compound	space group	system	measured	functional	remark	result
β-nickel oxalate	-	-	-	r2SCAN+U fit to orders, Monte Carlo	-	Néel temperature T_N from a fit to the energies of magnetic orderings 50 K
CaHf2O2	R-3m	-	-	r²SCAN	-	average volume per atom 14 A^3/atom
rhombohedral Cu2Co15Y2	R-3m	-	-	r²SCAN	-	average volume per atom 13 A^3/atom
TaW4C4N	Amm2	-	-	r²SCAN	-	crystal density 15.48 g/cm^3; ΔE vs. competing phases 24 meV per atom; cohesive energy 7.90 eV/atom; density of states at the Fermi energy 0.11 per eV per atom
trigonal VCrLiF6	P-31c	-	-	r²SCAN	-	crystal density 3.84 g/cm^3; ΔE vs. competing phases -10 meV per atom; cohesive energy 4.80 eV/atom
orthorhombic Ru2YCaO6	Imm2	-	-	r²SCAN	-	enthalpy of formation -2.2 eV/atom
stannite ZnAg2GeS4	-	-	ZnAg2GeS4 (phase not stated): formation enthalpy = -449.2 kJ/mol (298.15 K, from equilibrium with GeS, GeS2 and ZnS, extrapolated from about 500 K, EMF of galvanic cells)	HSEsol	-	enthalpy of formation -0.5 eV/atom
tetragonal Ru2NpGe2	I4/mmm	-	-	r²SCAN	-	computed band-gap energy 0.0 eV
orthorhombic CrFeMnO4	Imma	-	-	r²SCAN	-	computed minimum direct band gap 0.51 eV
ZrCd2Tl	P4/mmm	(111) surface	-	r²SCAN	-	surface energy 1.1 J m-2
tetragonal NiMnAs	P4/nmm	-	-	r²SCAN	-	crystal density 7.48 g/cm^3; cohesive energy 3.99 eV/atom; density of states at the Fermi energy 0.507 per eV per atom
monoclinic AuCsSb	C2/m	-	-	r²SCAN	-	enthalpy of formation -0.5 eV/atom
RbTiCl3	Cmcm	-	RbTiCl3 (phase not stated): formation enthalpy = -246.6 kcal/mol	r2SCAN+U+rVV10	-	enthalpy of formation -2.1 eV/atom
Cr2VO5	Cc	transition: Curie	-	PBE force theorem, Monte Carlo	-	T_C from force-theorem J_ij 207 K
CsVTe2	P4222	-	-	r2SCAN+rVV10	-	average volume per atom 38 A^3/atom
monoclinic ZrNiPr2O6	P21/c	-	-	r2SCAN+U	4f levels left out	computed minimum direct band gap 4.20 eV
Mg2Ti3N5	I41/a	-	-	r²SCAN	-	average volume per atom 10 A^3/atom
tetragonal lanthanum oxybromide	P4/nmm	-	-	HSE06	-	net magnetization 0.0 μ_B/atom
tetragonal Re2NdSi2B	P4/mmm	-	-	r²SCAN	-	modulus of rigidity 107.9 GPa; Young modulus 271 GPa
cubic Cs2NaCmBr6	Fm-3m	-	-	r2SCAN+rVV10	the magnetic order is undecided	maximum atomic magnetic moment μ_max 6.72 Bohr magnetons; volume magnetization μ_0M 0.23 T; E(lowest non-FM order) − E(FM) 0.0 meV per magnetic atom
BiIrS3	R-3	-	-	r2SCAN+rVV10	-	enthalpy of formation -0.4 eV/atom
NdMg	Pm-3m	-	-	GGA-PBE	-	B_0 38 GPa
RbBrCl3	I4/mmm	-	-	r²SCAN	-	net magnetization 0.0 μ_B/atom
triclinic SbCl5·H2O	P1	-	-	HSE06	-	computed minimum direct band gap 3.68 eV
orthorhombic WTaKO6	Ima2	-	-	r²SCAN	-	average volume per atom 16 A^3/atom
tetragonal molybdenum(VI) oxide	P4/nmm	-	MoO3 (orthorhombic alpha-MoO3, Pnma): smallest direct gap = 3.2 eV (nanostructure, diffuse reflectance spectroscopy)	r2SCAN+U	-	computed minimum direct band gap 0.30 eV
rhombohedral V2CrScO6	R3	-	-	r2SCAN+U	-	computed band-gap energy 1.4 eV
orthorhombic Pd2ClF3	Pmn21	-	-	r2SCANh	-	net magnetization 0.0 μ_B/atom
rhombohedral BiBa2SbO6	-	-	-	HSE06	-	computed minimum direct band gap 3.98 eV
orthorhombic Ga3Mg2Lu3Li	Amm2	-	-	r²SCAN	-	modulus of rigidity 41.9 GPa; Young modulus 103 GPa
hexagonal AcLaCl6	P-6	-	-	HSE06 with spin-orbit coupling	-	computed band-gap energy 6.0 eV
monoclinic HfThTe5	P21/m	-	-	r2SCAN+rVV10	-	ΔE vs. competing phases 19 meV per atom